Crystal & Symmetry & Case & Theory & Remark & Calculated band-gap energy [eV] & experiment \\
\hline
Au2Al & - & (110) film, about 10 Å thick, with Hg for the outermost Au & HSE & - & 0.00 & - \\
AgAl4Co2Cu & C222, #21 & - & DFT-LDA & - & 0.00 & - \\
(10-10)-oriented Al2CGa surface & P63/mmc, #194 & film thickness 5.3 Å & HSE & - & 0.00 & - \\
AuAsO4 & I-4 & (100) surface, 12.1 Å film & HSEsol+SOC & - & 3.35 & - \\
Pd2Cu7 & P-31m & (0001) surface, 12.5 Å film & r²SCAN & - & 0.00 & - \\
Ni3Rh2 & - & (001)-oriented film, ≈13-Å-thick layer, film plane {110} in the underlying cubic frame, outermost Ni exchanged for Cu & HSE & - & 0.00 & - \\
CaMgCu4Si2Se6Te2 & Cm & - & LC-ωPBE & - & 6.54 & - \\
(0 0 1)-oriented Ba2InTe4 surface & P21/m, #11 & film thickness 9.3 Å & HISS & - & 0.00 & - \\
CdCsCuS2 & Cmme, #67 & - & evGW0@r2SCAN & - & 3.43 & - \\
AuAg2In & I-4m2 & (100) surface, 4.2 Å film & HISS & - & 0.00 & - \\
BaInPdSn2 & I4mm, #107 & - & HSE & - & 0.00 & - \\
Co2Pt3 & I4/mmm & - & r2SCAN+SOC & - & 0.00 & - \\
(1 1 0)-oriented AgNiTi surface & I4mm, #107 & film thickness 13.4 Å & HSE & - & 0.00 & - \\
(1 1 0)-oriented half-Heusler GeIrTa surface & - & film thickness 8.4 Å & HSE & - & 0.18 & bulk GeIrTa (cubic half-Heusler (LiAlSi-type), F-43m): band gap = 1.64 eV (ceramic, 300 K, UV-vis diffuse reflectance) \\
Al2CaPo4 & I422, #97 & - & HSE & - & 1.34 & - \\
IrIn2 & Fm-3m & (110) surface, 6.7 Å film & GGA-PBEsol & - & 0.00 & - \\
MnPbTeO6 & P312 & - & HISS & not the ground state & 2.74 & - \\
Au2La2Ni3Pd2 & Fmm2, #42 & - & HSE & - & 0.00 & - \\
(0 0 1)-oriented Pt4Ru5 surface & I4/mmm, #139 & film thickness 7.6 Å & DFT-LDA & - & 0.00 & - \\
AlNaP2Se6 & C2, #5 & 2D form, layer number N = 1 & HSE12 & doubtful: differences from other cells or methods may come from unequal k-meshes, smearings or other settings & 3.57 & - \\
NbSTe & P2/m, #10 & - & HSE06+D3(BJ) & - & 0.00 & - \\
(0 1 0)-oriented BeS2Zn surface & Pmn21, #31 & film thickness 14.5 Å & HSE & - & 3.93 & - \\
I2Rb & I4/mmm, #139 & - & PBEsol+D3(BJ) & - & 1.92 & - \\
Lu8O8H7F & R3m & - & DD-RSH-CAM+SOC & - & 5.34 & - \\
Mo4NbW2 & I4mm, #107 & - & HSE & - & 0.00 & - \\
MnMoNbTa & F-43m, #216 & - & HSE & - & 0.00 & - \\
(10-10)-oriented 2H-copper aluminum dioxide surface & - & film thickness 12.3 Å & BEEF-vdW & - & 1.52 & - \\
BiO6ScSr2 & P21/c, #14 & - & r2SCAN+D3(BJ)-ATM & - & 2.71 & - \\
cobalt monoselenide & R-3m, #166 & 2D form, thickness of 4 layers & HSE & - & 0.00 & - \\
(1 1 0)-oriented MgScZr2 surface & P4mm, #99 & film thickness 8.9 Å & HSE & - & 0.00 & - \\
(1 1 0)-oriented IrRuSc2 surface & Fm-3m, #225 & film thickness 9.0 Å & DFT-LDA & - & 0.00 & - \\
(10-11)-oriented TaTi2 surface & P6/mmm, #191 & film thickness 9.1 Å & r2SCAN+SOC & - & 0.00 & - \\